Calculated properties

compound; symmetry; case; method; remark; result; observed
Mg2Cd14TeS15; P4/mmm; (112) surface; r2SCAN; -; surface energy 0.63 J/m²; -
KSc11Se16; R-3m; -; r2SCAN; -; volume 26.6 Å³ per atom; -
Na2VO3; Cmc21; -; r2SCAN; -; "density 2.91 g/cm³; energy above competing phases 51 meV/atom; cohesive energy 4.87 eV/atom"; -
Cs2C2O4; P2_1/c; (102) surface; r2SCAN+rVV10; -; surface energy 0.32 J/m²; -
Li9Mo13O24; C2/m; -; r2SCAN+U; -; volume 10.8 Å³ per atom; -
NaInSnO4; Pmc21; -; r2SCAN; -; "shear modulus 64 GPa; Young's modulus 165 GPa"; -
Li2Cu2Mg2PH4Br9; P1; -; r2SCAN; -; net magnetic moment 0.00 μB per atom; -
ordered Mg0.5Cd0.5S; Pna2_1; -; r2SCAN+rVV10; -; volume 23.7 Å³ per atom; -
rock salt MgSe; -; carriers: holes; PBEsol, with HSE06's band energies; -; "hole mobility from full matrix elements, along the best axis 28 cm²/(V s); weighted hole mobility, the mobility times the density-of-states mass to the power 3/2 50 cm²/(V s); size of the Seebeck coefficient with 10¹⁸ holes per cm³, by that model 490 μV/K; acoustic phonons' share of the holes' resistance, to the nearest 5% 10 %; holes' density-of-states mass on HSE06's bands 1.48 mₑ"; -
Cu6PtO8; Immm; (100) surface; r2SCAN; -; surface energy 0.73 J/m²; -
Ni8Pt; I4/mmm; interstitial H (H_i); r2SCAN; -; "change of the cell's net moment with one H atom added -0.55 μB; net moment lost on adding one H atom 0.55 μB"; -
Co4Ni16OsPt19; I4; -; r2SCAN; -; bulk modulus 231 GPa; -
orthorhombic PdS2; -; -; rev-vdW-DF2; -; "density 4.93 g/cm³; energy above competing phases -27 meV/atom; states at Fermi level 0.07 per eV per atom"; density = 4.71 g/cm³ (orthorhombic)
ordered Hf0.5Ti0.5Fe; P4/mmm; -; r2SCAN; -; formation energy -0.13 eV per atom; -
PbSeO4; C2/c; -; r2SCAN+rVV10; -; calculated least direct gap 3.68 eV; PbSeO4 (P21/c): band gap = 4.3 eV (powder, diffuse reflectance)
CuHfF7; P2_1; -; r2SCAN+rVV10; -; bulk modulus 70 GPa; -
SrCa3Hf4O12; R3c; neutral O vacancy, O-rich; r2SCAN; -; formation energy 7.09 eV; -
Al23VTe13S23; P1; (110) surface; r2SCAN; perhaps lowered by a distortion; surface energy 0.57 J/m²; -
Sr24MnNbW6N32; Cm; NSP calculation; r2SCANh; -; calculated band gap 1.80 eV; -
PdPS; Pbcn; -; DD-RSH-CAM with spin-orbit coupling; -; calculated band gap 1.88 eV; optical gap = 1.38 eV (single crystal, 298 K, optical transmission)
Li3Ga2N3; P63mc; -; HSE06; -; "calculated least direct gap 2.23 eV; calculated band gap with spin-orbit coupling 2.22 eV; density 4.37 g/cm³; energy above competing phases 69 meV/atom"; -
Fe6GeB2; Immm; -; r2SCAN; -; net magnetic moment 1.59 μB per atom; -
2H-SnS2; P-3m1; -; vdW-DF-cx; -; "calculated least direct gap 1.76 eV; calculated band gap with spin-orbit coupling 1.24 eV"; smallest direct gap = 2.88 eV (optical measurement), band gap = 2.2 eV (n-type)
CuZrO3; P2_1/c; (100) surface; r2SCAN+U+rVV10; -; ionization potential 5.66 eV; -
Sr4La5In5Ta2O24; P-1; (10-1) surface; r2SCAN; -; surface energy 1.22 J/m²; -
YNiGa3Ge; I4mm; -; r2SCAN; -; bulk modulus 93 GPa; -
Sc3HfC3; I4132; -; LDA; the magnetic order is undecided; net magnetic moment 0.06 μB per atom; -
K2TiO2(O2); C2/c; (10-1) surface; r2SCAN; -; surface energy 0.51 J/m²; -
Ca2Hf7O16; P-31c; -; HSE06; -; calculated band gap 5.89 eV; -
CuBe2GaSe4; I-42m; (101) surface; r2SCAN; -; surface energy 0.58 J/m²; -
Lu2AgCuS4; P3m1; -; r2SCAN; -; net magnetic moment 0.00 μB per atom; -
Cs2Na3WAs3Se; P2_1/c; -; r2SCAN; -; "shear modulus 8 GPa; Young's modulus 20 GPa"; -